Formula  Space group  Case  Method  Remark  E_form [eV per atom]  experimental value
ordered GaP0.5As0.5  Pmc21, orthorhombic  -  PW91  doubtful: it includes the strain energy of another functional's geometry  -0.4  -
ordered Sn0.25Ge0.75O  I4mm, tetragonal  -  LDA  doubtful: it includes the strain energy of another functional's geometry  -1.3  -
W2MoTeS3Se2  -  freestanding sheet  PET-MAD-S 1.6+D3(BJ) (machine-learned potential)  -  -0.7  -
Ga2InAlO6  Cm, monoclinic  -  GGA-PBEsol  -  -2.1  -
CsPbCl3  Amm2, orthorhombic  -  GGA-PBE  -  -1.6  -
Sn2SiGeS8  -  freestanding sheet  LDA  doubtful: it includes the strain energy of another functional's geometry  -0.5  -
Sr2ZrRuO6  C2/m, monoclinic  -  GGA-PBE  -  -2.5  -
ScAlN2  Cm  -  PET-OMat-S (machine-learned potential)  -  -1.6  -
Bi3SbS2Te4  Cm  -  SevenNet-0+D3(BJ) (machine-learned potential)  -  -0.3  -
L12 HfIr3  -  -  GGA-PBEsol  -  -0.8  -
KLiAg6Se4  Cm, monoclinic  -  GGA-PBE  doubtful: it includes the strain energy of another functional's geometry  -0.3  -
monoclinic NaOH  P21/m, monoclinic  -  r²SCAN+D4  doubtful: it includes the strain energy of another functional's geometry  -1.5  NaOH (α, Cmcm): formation enthalpy = -426.6 kJ/mol (298 K)
ε-InSe  -  -  MACE-MPA-0+D3(BJ) (machine-learned potential)  -  -0.5  InSe (rhombohedral, R3m): formation enthalpy = -118 kJ/mol (298 K)
Hf3ZrSSe7  Cm  sheet, 1 layer  PET-MAD-S 1.6+D3(BJ) (machine-learned potential)  -  -1.5  -
AgCuIn4  I422, tetragonal  -  vdW-DF2  doubtful: it includes the strain energy of another functional's geometry  0.2  -
SnGeSb4Se8  Cm, monoclinic  -  PET-OMAD-S+D3(BJ) (machine-learned potential)  -  -0.3  -
Ga2SbBi  I-42d, tetragonal  -  PBEsol+D3(BJ)  doubtful: it includes the strain energy of another functional's geometry  0.0  -
Pb3S2Se  P-3m1, trigonal  -  SevenNet-0 (machine-learned potential)  -  -0.6  -
TiPd2Zn  P4/mmm, tetragonal  -  GGA-PBE  doubtful: it includes the strain energy of another functional's geometry  -0.6  -
ordered SnS0.5Se1.5  Cm, monoclinic  freestanding sheet, 1L  TPSS  doubtful: it includes the strain energy of another functional's geometry  -0.4  -
B19 TiPt  Pmma, orthorhombic  -  r²SCAN  doubtful: it includes the strain energy of another functional's geometry  -1.0  -
ordered MoSe1.5S0.5  -  freestanding sheet  LDA  -  -0.8  -
GeSb2Se2Te2  R3m, rhombohedral  freestanding sheet, 1L  PBE+D2  doubtful: it includes the strain energy of another functional's geometry  -0.1  -
TaS2  R-3m, rhombohedral  -  PET-OMat-S (machine-learned potential)  doubtful: it includes the strain energy of another functional's geometry  -1.0  TaS2 (P63/mmc): formation enthalpy = -354 kJ/mol (powder, Kubaschewski's thermochemical tables)
Mg2ZnO3  Immm, orthorhombic  -  GGA-PBE  -  -2.2  -
CdZn4S5  R3m  -  LDA  doubtful: it includes the strain energy of another functional's geometry  -0.8  -
ordered Ga1.5Al0.5O3  Cm, monoclinic  -  GGA-PBEsol  -  -2.2  -
fergusonite YNbO4  -  -  revTPSS  doubtful: it includes the strain energy of another functional's geometry  -3.2  -
MgGe2ZnO4  Cmmm, orthorhombic  -  MACE-MPA-0 (machine-learned potential)  -  -1.3  -
Ba2YTaO6  Fm-3m, cubic  -  r²SCAN  -  -3.5  -
NaSbSeTe  Pmn21, orthorhombic  -  LDA  doubtful  -0.5  -
ordered WSe0.25S1.75  R3m, rhombohedral  -  r²SCAN  doubtful: it includes the strain energy of another functional's geometry  -0.9  -